Calculated properties

ZrIr2Si (space group Cmcm, No. 63) by PET-MAD-S 1.6 (machine-learned potential) -> volume 15.5 Å³ per atom
FrZnI3 (space group Cmc21, No. 36) by HSE06 hybrid DFT -> volume 49.8 Å³ per atom
Al11InSb12 (space group Cm, No. 8) by PET-OMAD-S (machine-learned potential) (remark: doubtful: it relaxed to a cell whose proportions differ from the given one's by over 8%) -> volume 23.0 Å³ per atom
BaCu2Ga5 (space group Immm, No. 71) by r2SCAN meta-GGA -> volume 18.7 Å³ per atom
Cs2ReFBr5 (space group I4mm, No. 107) by r²SCAN+D3(BJ) (remark: not the ground state) -> volume 33.1 Å³ per atom
ordered Zn0.4Cd0.2Hg0.4Se0.4Te0.6 (space group Cm, No. 8) by Stillinger-Weber (force field) -> volume 29.2 Å³ per atom
SrAl (space group R-3m, No. 166) by r²SCAN+rVV10 -> volume 36.7 Å³ per atom
NbS2 (space group P42/mnm, No. 136) by HSE06 hybrid DFT -> volume 20.1 Å³ per atom
Sr3V2O8 (space group R-3m, No. 166) by r2SCAN meta-GGA -> volume 14.1 Å³ per atom [expt.: volume = 14.10 Å³/atom (diffraction)]
LaAuN (space group P4/nmm, No. 129) by r2SCAN meta-GGA -> volume 18.3 Å³ per atom
Zr2TiNbN4 (space group P-6m2, No. 187) by DFT (PBEsol) -> volume 10.8 Å³ per atom
ordered Ba2NBr0.5I0.5 (space group C2/m, No. 12) by HSE06 hybrid DFT -> volume 30.4 Å³ per atom